MACE-MPA-0 (machine-learned potential) gives BeHgZn₂S₄ (R3m) (remark: without LO-TO splitting) a top optical phonon of 541 cm-1.
r2SCAN predicts that Y₂RuSi (P4/mmm) has a density of states within about 0.2 eV of the Fermi level of 0.432 states/eV per atom, a mean Fermi velocity of 5.684 10⁵ m/s, a Drude plasma energy (mean over directions) of 4.809 eV, a Drude plasma energy (in the basal plane) of 4.381 eV, a Drude plasma energy (along c) of 5.565 eV and a resistivity times mean free path, ρλ (mean over directions) of 14.58 10⁻¹⁶ Ω m².
rev-vdW-DF2 gives ZrSn₃S₃Se₅ (P3m1) (remark: doubtful: it includes the strain energy of another functional's geometry) an energy of formation of -0.6 eV/atom.
PET-MAD-S 1.6 (machine-learned potential) predicts that Al₄P₃Sb (R3m) has a mean lattice thermal conductivity at 300 K of 30.29 W/(m K), a lattice thermal conductivity across the c axis at 300 K of 39.86 W/(m K), a lattice thermal conductivity along the c axis at 300 K of 11.16 W/(m K) and a mean lattice thermal conductivity at 300 K with a single isotope of each element of 30.52 W/(m K).
HSE06 gives ScAl₃N₄ (P3m1) ((0001)-plane biaxial strain: -1%) a calculated band gap of 4.2 eV.
SOGGA predicts that HfPt (P4/nmm) has a volume of 18 Å³/atom. Measurements on HfPt (Pm-3m) find a volume of 16.85 Å³/atom (diffraction).
HSE06 predicts that NaIn₃ (I4/mmm) has a volume of 26 Å³/atom.
PET-OMAD-S+D3(BJ) (machine-learned potential) gives BaSrCdAs₂ (Cmc2₁) a bulk modulus of 44 GPa.
MACE-MPA-0 (machine-learned potential) predicts that TaNbMoPd (F4̄3m) has a longitudinal speed of sound in a polycrystal of 4.880 km/s, a transverse speed of sound in a polycrystal of 1.946 km/s and an elastic Debye temperature of 257.3 K.
BEEF-vdW predicts that Hg3SeTe2 (I-4m2) has a lowest optical phonon at the zone centre (negative if imaginary) of 11.14 cm⁻¹.
r2SCAN gives K₂AcScSe₄ (P2/m) a volume of 31 Å³/atom.
PBEsol predicts that TiTa2B4 (Immm) has a volume of 10 Å³/atom.
PET-OMAD-S (machine-learned potential) predicts that tetragonal TlInTe2 (I4/mcm) (at 6 GPa) has a volume of 27 Å³/atom. In the lab, TlInTe2 (I4/mcm) at ambient pressure shows a volume of 32.38 Å³/atom (diffraction).
WC predicts that B20 PtAl (P2₁3) has a density of states within about 0.2 eV of the Fermi level of 0.209 states/eV per atom.
HISS gives MgSe (R3m) a calculated band gap of 4.1 eV. In the lab, MgSe (zinc blende, F-43m) shows a band gap of 4.05 eV (300 K).
PBEsol gives Mg₂TiO₄ (C2/m) a bulk modulus of 142 GPa. As measured, Mg2TiO4 (cubic inverse spinel, Fd-3m) has a bulk modulus of 166 GPa (powder, 300 K, high-pressure XRD).
PBEsol predicts that Li₃PS₄ (P4̄3m) has a lowest optical phonon at the zone centre (negative if imaginary) of 83.70 cm⁻¹, a mean lattice thermal conductivity at 300 K of 2.991 W/(m K) and a mean lattice thermal conductivity at 300 K with a single isotope of each element of 2.997 W/(m K).
DSH+SOC predicts that LaY₂LuO₆ (P3m1) ((0001)-plane biaxial strain: -0.5%) has a calculated smallest direct gap of 6.978 eV.
HSE06 predicts that NbPt₂ (Immm) ((001)-plane biaxial strain: -1.6%) has a volume of 15 Å³/atom. In the lab, unstrained NbPt2 (Immm) shows a volume of 15.60 Å³/atom (diffraction).
HSE06 gives δ-AuSn (P63/mmc) (+1% uniaxial strain along [0001]) a volume of 23 Å³/atom. Measurements on unstrained AuSn (P63/mmc) find a volume of 22.35 Å³/atom (diffraction).
HSE06 predicts that Sc₂GeSe (R3̄m) (remark: without LO-TO splitting) has a top optical phonon of 264 cm-1.
HSE06 predicts that YLuZnIn (I4/mmm) has an energy of formation of -0.5 eV/atom.
PBEsol gives CaSnSe₂ (P4/mmm) an elastic Debye temperature of 267.3 K.
PBEsol predicts that KTlZn₂F₆ (Fm3̄m) has a transverse speed of sound in a polycrystal of 2.398 km/s and an elastic Debye temperature of 334.9 K.